First-principles data

When Mg2WPt9 in P4/mmm is calculated with r²SCAN, the volume per atom is 15.2 A^3/atom.
We ran r²SCAN+rVV10 on the CsAgSn3 (101) surface in I4mm and found that its specific surface energy is 0.55 J m⁻².
When CaPb7Ti12O32 in Cm is calculated with HSE06+D3, the enthalpy of formation is -2.64 eV atom⁻¹.
We ran r²SCAN on RbPrTe4 in P4/nbm and found that its bulk modulus K is 26 GPa.
We ran r²SCAN on D022 VPd3 in I4/mmm and found that its bulk modulus K is 185 GPa. When VPd3 (alloy, Fm-3m) is measured, the bulk modulus is 179.7 GPa (ultrasonic sound velocities at 10 MHz).
We ran r²SCAN on the SrMg3SiN4 (112) surface in I41/a and found that its specific surface energy is 1.79 J m⁻².
We ran r²SCAN+rVV10 on Sc2InS in R-3m and found that its volume per atom is 20.6 A^3/atom.
When InGa31O48 in P1 is calculated with r²SCANh, the calculated E_g^SOC is 4.10 eV, the mass per unit volume is 6.74 g cm⁻³ and the ΔE vs. competing phases is 85 meV per atom.
When tetragonal double perovskite Sr2GaSbO6 is calculated with r²SCAN, the hydrogenic donor binding energy is 17.2 meV, the effective donor Bohr radius a_D is 23.7 Å and the effective static dielectric constant seen by a point charge is 17.5.
We ran r²SCAN on TiTaN2 in P4/mmm and found that its volume per atom is 10.1 A^3/atom.
We ran r²SCAN on L12 Ni3Pt in Pm-3m and found that its enthalpy of formation is -0.09 eV atom⁻¹.
We ran r²SCAN on TiCoGa in P-62m and found that its enthalpy of formation is -0.47 eV atom⁻¹.